Calculated properties

Experimentally, BaMn2Sb2 (I4/mmm) has an ordered moment of 3.83 μB (tetragonal ThCr2Si2-type, single crystal, for Mn, 6 K, single-crystal neutron diffraction). BaMn2Sb2 in I4/mmm was studied in r2SCAN+rVV10, where its local spin moment on Mn equals 4.12 μ_B.

As measured, MnS (Fm-3m) has an ordered moment of 5 μB (α, for Mn, low temperature, neutron diffraction). Within r2SCAN+D4, alpha-MnS in Fm-3m is found to have a local spin moment on Mn of 4.29 μ_B.

L21 Ru2MnGa was studied in PBE, where its local spin moment on Mn equals 2.55 μ_B.

hexagonal MnPtGa in P63/mmc was studied in PBE+D3, where its local spin moment on Mn equals 3.46 μ_B.

As measured, LuMnO3 (P63cm) has an ordered moment of 3.3 μB (for Mn, 10 K, neutron powder diffraction). Within vdW-DF2, LuMnO3 in P63cm is found to have a local spin moment on Mn of 3.08 μ_B.

Within PBEsol, La4Cu6MnS10 in P-1 is found to have a local spin moment on Mn of 4.07 μ_B.

Within rVV10, 2-MnP4 in P-1 is found to have a local spin moment on Mn of 0.00 μ_B.

In experiments on MnI2 (P-3m1), the ordered moment is 4.6 μB (CdI2 type, for Mn, helimagnetic phase). CdI2-type MnI2 was studied in r2SCAN+D3 (remark: D3 may have made this false), where its local spin moment on Mn equals 4.54 μ_B.

Experiment gives MnSO4 (Cmcm) an ordered moment of 4.8 μB (for Mn, 4.2 K, neutron powder diffraction). MnSO4 in Cmcm was studied in PBE+U, where its local spin moment on Mn equals 4.25 μ_B.

Experimentally, MnWO4 (P2/c) has an ordered moment of 4.5 μB (wolframite, monoclinic P2/c, for Mn, 9 K, neutron diffraction). Within PBEsol with its own U and V, huebnerite MnWO4 (on the r2SCAN+U structure) is found to have a local spin moment on Mn of 4.21 μ_B.

Heusler Ni2MnSn was studied in r2SCAN, where its local spin moment on Mn equals 3.85 μ_B.

Within optB88-vdW, half-Heusler MnIrSn is found to have a local spin moment on Mn of 3.50 μ_B.

As measured, BaMnF4 (Cmc21) has an ordered moment of 4.8 μB (for Mn, neutron diffraction). BaMnF4 in Cmc21 was studied in RPBE, where its local spin moment on Mn equals 4.17 μ_B.

Experimentally, MnPS3 (C2/m) has an ordered moment of 4.43 μB (for Mn, by neutron diffraction). Within PBE, MnPS3 in C2/m is found to have a local spin moment on Mn of 4.18 μ_B.

When CuMnO2 (C2/m) is measured, the ordered moment is 3.03 μB (for Mn, roughly, at 4 K, by neutron diffraction, on a powder). Within PBE+D3, crednerite CuMnO2 is found to have a local spin moment on Mn of 3.09 μ_B.

Experiment gives MnO (Fm-3m) an ordered moment of 5 μB (for Mn, neutron diffraction). rock-salt MnO was studied in SCAN, where its local spin moment on Mn equals 4.17 μ_B.

K2Mn(SO4)2·2H2O in P-1 was studied in PBEsol, where its local spin moment on Mn equals 4.13 μ_B.

Within r2SCAN+D3, wolframite-type MnMoO4 (remark: D3 may have made this false) is found to have a local spin moment on Mn of 3.93 μ_B.

When MnPtSn (F-43m) is measured, the ordered moment is 3.52 μB (cubic half-Heusler, for Mn, 2 K, powder neutron diffraction). C1b MnPtSn was studied in MS2, where its local spin moment on Mn equals 3.98 μ_B.

Pb2MnO4 in P-421c was studied in BLYP, where its local spin moment on Mn equals 2.38 μ_B.

In experiments on Mn2Sb (P4/nmm), the ordered moment is 3.87 μB (Cu2Sb type, for Mn, Mn II site). tetragonal Mn2Sb in P4/nmm was studied in r2SCANh, where its local spin moment on Mn equals 4.49 μ_B.

As measured, MnSn2 (I4/mcm) has an ordered moment of 2.3 μB (tetragonal, for Mn, neutron diffraction). Within SCAN, MnSn2 in I4/mcm is found to have a local spin moment on Mn of 3.54 μ_B.

As measured, TlMnCl3 (phase not stated) has an ordered moment of 4.7 μB (for Mn, 4.2 K, neutron diffraction). Within vdW-DF2, cubic perovskite TlMnCl3 is found to have a local spin moment on Mn of 4.30 μ_B.

Measurements on Cu2MnAl (Fm-3m) find an ordered moment of 3.7 μB (for Mn, 77 K, neutron diffraction). Cu2MnAl Heusler alloy in Fm-3m was studied in revPBE, where its local spin moment on Mn equals 3.46 μ_B.

Within r2SCAN0, CdCl2-type MnCl2 is found to have a local spin moment on Mn of 4.55 μ_B.

Experimentally, MnPd (P4/mmm) has an ordered moment of 4.4 μB (for Mn, neutron diffraction). Within PBE+D3, MnPd in Pm-3m is found to have a local spin moment on Mn of 3.70 μ_B.

In the lab, Mn3Sn (P63/mmc) shows an ordered moment of 2.54 μB (single crystal, for Mn, single-crystal neutron diffraction at 300 K). Mn3Sn in P63/mmc was studied in BEEF-vdW, where its local spin moment on Mn equals 3.29 μ_B.

Within AM05, braunite Mn7SiO12 is found to have a local spin moment on Mn of 3.80 μ_B.

Experiment gives MnB2 (P6/mmm) an ordered moment of 2.6 μB (for Mn, 77 K). Within r2SCAN0, AlB2-type MnB2 is found to have a local spin moment on Mn of 3.75 μ_B.

In experiments on MnPt (P4/mmm), the ordered moment is 4.3 μB (for Mn, atomically ordered). L10 MnPt was studied in optB86b-vdW, where its local spin moment on Mn equals 3.62 μ_B.

In experiments on MnNi (CuAu type, P4/mmm), the ordered moment is 3.8 μB (for Mn, 0 K). Within PBE0, MnNi in P4/mmm is found to have a local spin moment on Mn of 3.99 μ_B and a local spin moment on Ni of 1.11 μ_B.

Within revPBE+D3, sursassite (Mn2Al3Si3O11(OH)3) (remark: D3 may have made this false) is found to have a local spin moment on Mn of 4.16 μ_B.